We ran r²SCAN on Ti5Zn2In (I4/mmm) and found that its magnetization M is 0.00 μB per atom.

In experiments on Y2O3 (Ia-3), the refractive index is 1.89 (polycrystal, at 1060 nm). In experiments on Y2O3 (cubic, Ia-3), the refractive index is 1.859 (ceramic, at 4000 nm). We ran r2SCAN shifted to the HSE06 gap on yttria (R-3c) and found that its RI at 589 nm (polarization ⊥ c) is 1.95 and its refractive index along the c axis at 589 nm is 1.91.

We ran r²SCAN on ZnGaAl (I4mm) and found that its imaginary part of the dielectric constant due to interband transitions at 0.5 eV is 104, its imaginary part of the dielectric constant due to interband transitions at 0.75 eV is 72, its imaginary part of the dielectric constant due to interband transitions at 1 eV is 36, its imaginary part of the dielectric constant due to interband transitions at 1.25 eV is 29, its imaginary part of the dielectric constant due to interband transitions at 1.5 eV is 40 and its imaginary part of the dielectric constant due to interband transitions at 2 eV is 31.

We ran r²SCAN on YMg14Ga (P-6m2) and found that its unscreened Drude plasma energy is 4.37 eV, its minimum unscreened ħω_p over polarizations is 3.25 eV, its lowest plasmon energy is 11.22 eV, its localized surface plasmon resonance quality factor −ε_1/ε_2 at 633 nm is 1.7, its solar absorptivity of the opaque material is 17 % and its visible light transmission (VLT) through a 10 nm film is 22 %.

When Ba3Sb2S7 (C2/c) is calculated with r2SCAN+rVV10, the n-type DOS effective mass is 2.3 m_e, the effective density of states in the conduction band at 300 K is 8.6e+19 cm⁻³, the energy separation between the two lowest conduction bands is 0.00 eV, the hole eff. mass is 3.6 m_e, the density of states effective mass of holes is 6.6 m_e and the VB effective density of states at 300 K is 4.2e+20 cm⁻³.

We ran HSE06 on NaPb2MoF8 (P2/m) and found that its maximum absolute local magnetic moment on Mo (atomic-sphere integration) is 1.75 μB.

When Pb2CrF7 (P21/c) is calculated with r2SCAN+U, the magnetic moment on the chromium atom is 2.39 μB.

When SrIrO3 (R-3c) is calculated with r²SCAN, the DOS at the Fermi level is 0.37 per eV per atom.

We ran r2SCAN+U on Cr4WF12 (I4/mmm) and found that its in-plane (ab) electron effective mass is 1.2 m_e and its effective mass of electrons along the crystallographic c axis is 2.3 m_e.

When TaSe2S (Cmcm) is calculated with r2SCAN+rVV10, the imaginary part of the dielectric constant due to interband transitions at 0.5 eV is 26, the imaginary part of the dielectric constant due to interband transitions at 0.75 eV is 7.5, the imaginary part of the dielectric constant due to interband transitions at 1 eV is 8.5, the imaginary part of the dielectric constant due to interband transitions at 1.25 eV is 9.5, the imaginary part of the dielectric constant due to interband transitions at 1.5 eV is 8.2 and the imaginary part of the dielectric constant due to interband transitions at 2 eV is 7.0.

When Na2Tl (C2221) is calculated with r²SCAN, the imaginary part of the dielectric constant due to interband transitions at 3 eV is 5.3 and the imaginary part of the dielectric constant due to interband transitions at 5 eV is 1.1.

When CaZnO2 (Pnma) is calculated with r²SCAN, the ⟨V_Bader⟩(Ca) is 11.2 Å3, the ⟨V_Bader⟩(Zn) is 10.0 Å3 and the ⟨V_Bader⟩(O) is 13.2 Å3.

We ran r2SCAN+rVV10 on PbCdInBr5 (C2/c) and found that its calculated E_g is 3.04 eV.

When ScMgZn4 (P6/mmm) is calculated with r²SCAN, the smallest zinc–zinc separation d_min is 2.51 angstrom, the first-neighbor distance r(Sc–Zn) is 2.91 angstrom and the first-neighbor distance r(Mg–Zn) is 2.98 angstrom.

When AgSeO3 (C2/m) is calculated with r2SCAN+rVV10 (remark: elastically unstable), the mass per unit volume is 5.02 g/cc.

We ran r2SCAN+rVV10 on cadmium telluride (I4/m) and found that its EFG V_zz (Cd) is 10.1 ×10²¹ V/m², its quadrupole asymmetry parameter for cadmium is 0.16, its EFG V_zz (Te) is -10.7 ×10²¹ V/m² and its quadrupole asymmetry parameter for tellurium is 0.81.

We ran r²SCAN on ScMgPd4Sn2 (R-3m) and found that its DOS at the Fermi level is 0.42 per eV per atom.

We ran r2SCAN+rVV10 on BaZnOTe (Cmcm) and found that its ⟨V_Bader⟩(Ba) is 25.5 Å3, its ⟨V_Bader⟩(Zn) is 12.8 Å3, its ⟨V_Bader⟩(O) is 15.3 Å3 and its ⟨V_Bader⟩(Te) is 38.9 Å3.

When molybdenum triboride (R-3m) is calculated with r²SCAN, the DOS at the Fermi level is 0.11 per eV per atom.

We ran r2SCAN shifted to the HSE06 gap on ordered Na0.5Li0.5CaF3 (R3) and found that its long-wavelength index of refraction is 1.40, its electronic contribution to the dielectric constant is 1.97, its refractive index at 589 nm is 1.41, its Δn (long-wavelength limit) is 0.006, its Δn(589 nm) is 0.006 and its ν_d is 100.

We ran r²SCAN on ScZr2Sn2 (P4/mbm) and found that its magnetization M is 0.00 μB per atom.

We ran r2SCAN shifted to the HSE06 gap on TlMnRuO6 (P312) and found that its calculated blueshift of the absorption onset from the bandgap is 0.18 eV, its photon energy at which the direct absorption coefficient reaches 10 μm⁻¹ is 2.22 eV, its direct contribution to the absorption coefficient at 589 nm is 0.00 per μm and its photovoltaic efficiency limit of a 0.5 μm film from direct optical transitions is 17.2 %.

When La2Fe2Ge2N (C2/m) is calculated with r²SCAN, the ⟨V_Bader⟩(La) is 21.8 Å3, the ⟨V_Bader⟩(Fe) is 13.4 Å3, the ⟨V_Bader⟩(Ge) is 24.6 Å3 and the ⟨V_Bader⟩(N) is 13.3 Å3.

When La2RuPt3Al4 (P-4m2) is calculated with r²SCAN, the imaginary part of the dielectric constant due to interband transitions at 0.5 eV is 52, the imaginary part of the dielectric constant due to interband transitions at 0.75 eV is 45, the imaginary part of the dielectric constant due to interband transitions at 1 eV is 37, the imaginary part of the dielectric constant due to interband transitions at 1.25 eV is 28, the imaginary part of the dielectric constant due to interband transitions at 1.5 eV is 23 and the imaginary part of the dielectric constant due to interband transitions at 2 eV is 18.